Calculated properties

According to PBE, intermetallic NbAl$_5$ in P6$_3$22, hexagonal (under uniaxial strain of +1.6% in the [0001] direction, other dimensions fixed) has a calculated electronic band gap of 0.0 eV. At the r2SCAN level, NaCl-type ScBi shows a DOS within ~0.2 eV of E$_F$ of 0.153 states/eV per atom and a Fermi velocity averaged over the Fermi surface of 6.155 10⁵ m/s. According to HSE06@PBE, α-cristobalite SiO2 in P41212 (at 12 GPa) has a calculated electronic band gap of 7.9 eV. Experiment gives SiO2 (quartz, P3121) at ambient pressure a band gap of 9.0 eV (approximate). According to PBEsol, SrAg4AsBi in R3m (on the lattice of SrAg4SbBi) has an avg. NN distance r$_{NN}$ of 2.853 angstrom and a mean bond length between the As site and its 10 nearest neighbours of 3.023 angstrom. At the PBE level, SnMoO$_4$F$_2$ in Pmmm, orthorhombic shows a density of 4.212 g/cm³, an avg. NN distance r$_{NN}$ of 1.918 angstrom, a unit-cell parameter a of 3.842 angstrom, a b-axis length of 4.141 angstrom, a unit cell dimension c of 7.846 angstrom and a mean bond length between the Sn site and its 6 nearest neighbours of 2.034 angstrom. According to PBEsol, ordered In$_{0.5}$Ga$_{0.375}$Al$_{0.125}$N in P-4, tetragonal (biaxially strained by +1% in the (001) plane) has an atomic volume of 13 Å³/atom. At the PBE level, indium selenide (InSe) in I4/mcm, tetragonal (remark: doubtful: it includes the strain energy of another functional's geometry) shows a ΔE$_f$ of -0.4 eV per atom. As measured, InSe (phase not stated) has a formation enthalpy of -28 kcal/mol (298 K). At the PBEsol level, lead mercury iodide (Pb$_2$HgI$_6$) in P3m1, trigonal shows an electron effective mass m* of 0.81 m_0. At the r2SCAN level, GaAl in C2/m (+3% biaxial strain in the (001) plane, other dimensions held) shows a Fermi velocity averaged over the Fermi surface of 13.46 10⁵ m/s, a strain-induced change in total energy of 14.81 meV per atom and a direction-averaged in-plane stress σ$_{ip}$ (positive for tension) of 4.415 GPa. According to PBEsol, ordered AlP$_{0.75}$Sb$_{0.25}$ in Cm, monoclinic (in the unit cell of Ga$_4$P$_3$Sb) has a wavenumber of the lowest-lying optical phonon at the Brillouin zone centre (negative if imaginary) of 61.29 1/cm. At the LDA level, intermetallic FePtNi$_2$ in Pmmm, orthorhombic (biaxially strained by -2.4% in the (001) plane) shows a DOS within ~0.2 eV of E$_F$ of 1.132 states/eV per atom, a Fermi velocity averaged over the Fermi surface of 2.628 10⁵ m/s, a spin polarization ratio near the Fermi energy of -29.99 %, a largest on-site spin moment of 2.595 μB, a strain-induced change in total energy of 16.44 meV per atom and a direction-averaged in-plane stress σ$_{ip}$ (positive for tension) of -9.527 GPa. According to r²SCAN+rVV10, L12 TiPt$_3$ has an atomic volume of 15 Å³/atom. As measured, it has a volume of 14.80 Å³/atom (diffraction). According to MACE-MPA-0 (machine-learned potential), rock-salt EuO (under uniaxial strain of -0.5% in the [111] direction) has an atomic volume of 16 Å³/atom. As measured, unstrained EuO (Fm-3m) has a volume of 17.01 Å³/atom (diffraction). According to PET-MAD-S 1.6 (machine-learned potential), ordered MgSe$_{0.75}$Te$_{0.25}$ in P3m1, trigonal (remark: without LO-TO splitting) has a highest optical phonon frequency at Γ of 321 1/cm. At the RPBE level, MgZnO2 in R-3m (+2% biaxial strain in the (0001) plane, other dimensions held) shows a m$_h$* (harmonic average over directions) of 1.285 m_0, a strain-induced change in total energy of 8.778 meV per atom and a direction-averaged in-plane stress σ$_{ip}$ (positive for tension) of 6.676 GPa. At the PBE level, intermetallic TaAl in R-3m, rhombohedral shows a unit-cell parameter a of 2.922 angstrom, a unit cell dimension c of 14.08 angstrom, a density of 9.950 g/cm³, an avg. NN distance r$_{NN}$ of 2.890 angstrom and a min. NN distance for Al of 2.890 angstrom. At the PET-OMAD-S (machine-learned potential) level, SiGe3O8 in C2 (+1% uniaxial strain along [010]) shows an atomic volume of 15 Å³/atom. At the mBJ level, ordered GaTe$_{0.25}$Se$_{0.375}$S$_{0.375}$ in Cm, monoclinic (remark: doubtful) shows an electron effective mass m* of 0.39 m_0. According to r²SCAN+D3(BJ), hieratite (K$_2$SiF$_6$) (under uniaxial strain of +1.6% in the [001] direction, other dimensions fixed) has an electron effective mass m* of 0.58 m_0. According to PBE+D3(BJ), ordered SnS$_{1.25}$Se$_{0.75}$ in P3m1, trigonal ((0001) in-plane biaxial strain of -1.5%, no out-of-plane cell relaxation) has a strain-induced change in total energy of 5.236 meV per atom and a direction-averaged in-plane stress σ$_{ip}$ (positive for tension) of -2.372 GPa. At the HSE06@PBE level, HfSnGe2O8 in I-4 shows a calculated electronic band gap of 3.8 eV. At the rev-vdW-DF2 level, thallium telluride (Tl$_2$Te$_5$) in I4/m, tetragonal shows a wavenumber of the lowest-lying optical phonon at the Brillouin zone centre (negative if imaginary) of 13.06 1/cm. At the PBEsol level, Cd$_6$S$_3$Se$_2$Te in P3m1, trigonal (remark: doubtful: it includes the strain energy of another functional's geometry) shows a ΔE$_f$ of -0.5 eV per atom. At the PET-OMAD-S (machine-learned potential) level, indium gallium oxide (InGaO$_3$) in Cm, monoclinic (under uniaxial strain of +3% in the [010] direction) shows a strain-induced change in total energy of 6.630 meV per atom and a tension-positive uniaxial stress of 5.765 GPa.